First-principles data

cubic ordered AlAs₀.₇₅P₀.₂₅ [P4̄3m, #215] by DFT-PBEsol → E_form -0.47 eV per atom
hexagonal Se₄SnW [P6̄m2, #187] by DFT-PBEsol (remark: doubtful: it includes the strain energy of another functional's geometry) → E_form -0.23 eV per atom
tetragonal GeSiW [I4mm, #107] by DFT (r2SCAN) (remark: doubtful: it includes the strain energy of another functional's geometry) → E_form -0.07 eV per atom
W2MoCrN4 [P-3m1] by DFT-PBE (remark: doubtful: it includes the strain energy of another functional's geometry) → E_form -0.36 eV per atom
alpha-N₄Si₃ by PBE+D3(BJ) (remark: doubtful: it includes the strain energy of another functional's geometry) → E_form -1.12 eV per atom; vs measured: formation enthalpy = -828.7 kJ/mol, or -1.227 eV/atom (powder, 298.15 K, fluorine combustion calorimetry)
CdO [Fm-3m] by LAK (remark: doubtful: it includes the strain energy of another functional's geometry) → E_form -1.39 eV per atom; vs measured: formation enthalpy = -258.2 kJ/mol (monteponite)
chalcopyrite InLiTe₂ by rev-vdW-DF2 (remark: doubtful: it includes the strain energy of another functional's geometry) → E_form -0.60 eV per atom
Cd4ZnS2Se3 [Imm2] by DFT-PBEsol → E_form -0.61 eV per atom